Volume, by material and method

Sr(IO3)2·H2O (C2/c)
- calculated, r²SCAN: 13.9 Å³/atom
- lab: 13.86 Å³/atom (diffraction)

NaAlH4 (I41/a)
- calculated, GGA-PBE: 11.63 Å³/atom
- calculated, PBE+D3: 11.15 Å³/atom
- calculated, optB86b-vdW: 11.35 Å³/atom
- calculated, GGA-PBEsol: 10.83 Å³/atom
- calculated, PBE+D3(BJ): 10.81 Å³/atom
- calculated, r²SCAN: 11.3 Å³/atom
- calculated, r2SCAN+rVV10: 10.98 Å³/atom
- calculated, HSE: 11.42 Å³/atom
- lab: 11.92 Å³/atom (diffraction)

C8H9NO5S (P-1)
- calculated, r2SCAN+rVV10: 9.39 Å³/atom
- lab: 10.18 Å³/atom (296 K, diffraction)

antiferroelectric Pb2MgWO6
- calculated, r2SCAN+rVV10: 12.84 Å³/atom
- calculated, r²SCAN: 13.05 Å³/atom
- lab: 12.90 Å³/atom (diffraction)
- lab: 12.88 Å³/atom (diffraction)